Computed values

## SnSi₂As₄ (P4̄2m, tetragonal), V_As[0] defect, periodic cell with 28 atoms
HSE06 results
calculated largest spacing between adjacent energy levels near the Fermi level: 0.225 eV
calculated E_gap (HOMO-LUMO): 0.000 eV

## Al2O3 (Pm), N substituting for O (site 8 of 9), 1 in 18
GW (G0W0 from r2SCAN) results
remark: doubtful
calculated largest spacing between adjacent energy levels near the Fermi level: 4.231 eV
experiment: undoped Al2O3 (α, R-3c): band gap = 8.8 eV (300 K)

## stannite CZGeS
AM05 results
calculated largest spacing between adjacent energy levels near the Fermi level: 0.503 eV
calculated E_gap (HOMO-LUMO): 0.503 eV
experiment: band gap = 2.25 eV (stannite, 300 K, direct)

## SiO₂ (silicon(IV) oxide) (P6₃22, hexagonal), Li_Si defect, 1 out of 12
HSE06 results
calculated largest spacing between adjacent energy levels near the Fermi level: 4.447 eV
calculated E_gap (HOMO-LUMO): 1.077 eV
net spin magnetization integrated over the cell: 3 μ_B
largest atomic spin magnetic moment: 0.722 μ_B
experiment: undoped SiO2 (amorphous, fused silica): band gap = 8.9 eV

## wolframite-type gallium orthotantalate (P2/c, monoclinic), Ni_Ga defect, 12.5% Ni doping
HSE06 results
remark: doubtful: the cell isn't fully relaxed
calculated largest spacing between adjacent energy levels near the Fermi level: 1.667 eV
calculated E_gap (HOMO-LUMO): 1.667 eV
net spin magnetization integrated over the cell: 1 μ_B
largest atomic spin magnetic moment: 0.931 μ_B
experiment: undoped GaTaO4 (P2/c): band gap = 4.61 eV (powder, diffuse reflectance)

## ordered Sn₀.₁₂₅Ge₀.₂₅Si₀.₆₂₅ (Amm2, orthorhombic)
HISS+SOC results
calculated largest spacing between adjacent energy levels near the Fermi level: 0.494 eV
calculated E_gap (HOMO-LUMO): 0.494 eV

## ordered Hg₀.₅Zn₀.₅S (I4̄2d, tetragonal), Ga_Zn defect, 1 out of 8
HSE06 results
calculated largest spacing between adjacent energy levels near the Fermi level: 1.475 eV
calculated E_gap (HOMO-LUMO): 0.000 eV

## ScBiO₄ (Cmmm, orthorhombic)
DD-r2SCANH results
remark: doubtful
calculated largest spacing between adjacent energy levels near the Fermi level: 2.238 eV